Ba1 Ca1 Mg1 P1 Sb1 (Cmc2₁, #36), point defect C_Sb by HSE06 → (+/2+) level relative to the valence band maximum 0.18 eV, (+/2+) level's depth below the conduction band minimum 1.12 eV, (0/+) level relative to the valence band maximum 0.19 eV, (0/+) level's depth below the conduction band minimum 1.11 eV, (-/0) level relative to the valence band maximum 0.80 eV, (-/0) level's depth below the conduction band minimum 0.49 eV
S1 Sr2 (P4/nmm, #129) by r2SCAN+rVV10 → energy cost of exfoliation per unit area (ΔE_exf) 56.3 meV/Å², E_exf 171 meV per atom, Φ_monolayer 2.40 eV, out-of-plane distance between a layer's outermost nuclei 8.97 Å, strain ε of the layer when freed from the bulk -0.7 %
Mg2 O8 Pt3 (C2/m, #12), point defect V_Pt, Wyckoff position 2a (0, 0, 0) by HSE06 (remark: further charges may be stable) → (4-/3-) level relative to the valence band maximum 2.74 eV, (4-/3-) level's depth below the conduction band minimum 0.30 eV
Y-123 (Ba₂YCu₃O₇) by r²SCAN → volume per atom 13 Å3/atom [observed: volume = 13.24 Å³/atom (diffraction)]